* Ca6BeZn14Sb14 (P3), no spin: HSEsol calculated energy band gap 0.52 eV
* nickel(II) metavanadate (NiV<sub>2</sub>O<sub>6</sub>) (Pmma, #51): r²SCAN+U atomic volume 13.0 Å^3/atom [expt.: NiV2O6 (P-1): volume = 10.88 Å³/atom (diffraction)]
* CuGaAl2S5 (C2): r²SCAN atomic volume 20.2 Å^3/atom
* BaPbAl4O2(BO3)4 (P-1): r²SCAN ΔH<sub>f</sub> -2.83 eV/atom